| Formula | Symmetry | System | Method | Remark | Volume [A^3/atom] | expt. |
|---|---|---|---|---|---|---|
| Nb4WSe10 | No. 160 | -1.5% biaxial strain parallel to (0001) | rVV10 | - | 22.0 | - |
| ordered V3Te0.5Se0.5 | No. 143 | under an applied pressure of 12 GPa | PET-OMAD-S (machine-learned potential) | - | 12.8 | - |
| FeNi2Al4 | No. 139 | - | DFT (PBEsol) | - | 13.0 | - |
| ordered MoS0.5Se1.5 | No. 156 | +3% biaxial strain parallel to (0001) | GFN1-xTB (tight binding) | doubtful: it relaxed to a cell whose proportions differ from the given one's by over 8% | 20.6 | - |
| Ca3C | No. 67 | - | HISS | - | 29.8 | - |
| La2Co4InGa3 | No. 115 | - | r2SCAN meta-GGA | - | 17.7 | - |
| Ca2ZnSi | Fm-3m | - | DFT (PBEsol) | - | 22.7 | - |
| ZrSnPtSe3Te3 | No. 8 | +0.8% biaxial strain parallel to (100) | rVV10 | - | 27.7 | - |
| TiNi2B4 | No. 71 | - | DFT (PBEsol) | - | 8.1 | - |
| Ta3CrAl2C2 | No. 156 | +3% biaxial strain parallel to (0001) | DFT (PBEsol) | - | 13.8 | - |
| β-Fe2PO5 | I41/amd | - | CHGNet 0.3.0 (machine-learned potential) | not the ground state | 11.6 | volume 11.08 Å³/atom (293 K, diffraction) |
| SrAuBi | No. 187 | - | DFT (PBEsol) | - | 29.7 | SrAuBi (P63/mmc): volume 28.80 Å³/atom (diffraction) |
| CrMn2Co | No. 225 | +2.4% biaxial strain parallel to (110) | PET-OMat-S (machine-learned potential) | - | 12.3 | - |
| CsCl-type MnPd | - | -3% biaxial strain parallel to (111) | HSE06 hybrid DFT | not the ground state | 15.1 | unstrained MnPd (Pm-3m): volume 15.63 Å³/atom (diffraction) |
| NiLu2S4 | No. 227 | - | PET-OMat-S (machine-learned potential) | not the ground state | 22.1 | - |
| InNiF6 | R-3 | spins alternating (10-11) planes | DFT (PBEsol) | - | 12.5 | - |
| TiRuRhB | F-43m | - | r2SCAN meta-GGA | - | 12.1 | - |
| KScIn2Br6 | R3 | R3 order with 70% unlike pairs | DFT (PBEsol) | - | 34.6 | - |
| SnCd3STe3 | P3m1 | +1.6% biaxial strain in the (11-20) plane | r2SCAN meta-GGA | - | 34.5 | - |
| MgCd4S3Te2 | R3m | - | HSE06 hybrid DFT | - | 28.8 | - |
| Sr2CaMgCl8 | No. 65 | -1% biaxial strain parallel to (100) | MACE-MPA-0 (machine-learned potential) | - | 29.5 | - |
| Pt2Cu2Mn | No. 166 | - | r2SCAN meta-GGA | not the ground state | 13.9 | - |
| C40 titanium disilicide | No. 180 | - | r2SCAN meta-GGA | - | 14.0 | TiSi2 (Fddd): volume 14.14 Å³/atom (diffraction) |
| TaNbCo3Al3 | No. 99 | +1% biaxial strain parallel to (001) | r2SCAN meta-GGA | - | 13.8 | - |
| Pb3GeS4 | Pmn21 | - | r2SCAN meta-GGA | - | 25.9 | - |
| Ga3Al2P4Sb | No. 44 | +1.5% biaxial strain parallel to (001) | GFN1-xTB (tight binding) | - | 23.2 | - |
| Hf4CrFe3 | No. 123 | - | PET-OMat-S (machine-learned potential) | - | 15.8 | - |
| TiRh | P4/mmm | +1.5% uniaxial strain along [001] | DFT-LDA | - | 14.1 | unstrained TiRh (P4/mmm): volume 14.95 Å³/atom (diffraction) |
| Ga5AlN3As3 | Cm | - | DFT (PBEsol) | - | 16.2 | - |
| Ta5W4Al | No. 123 | - | r2SCAN meta-GGA | - | 16.8 | - |
| Mg2Pb2SnSe5 | No. 139 | under an applied pressure of 4 GPa | PET-OMAD-S (machine-learned potential) | - | 23.4 | - |
| KOsOBr4 | No. 12 | -1.6% uniaxial strain parallel to [001] | r2SCAN+D3(BJ) | - | 25.0 | - |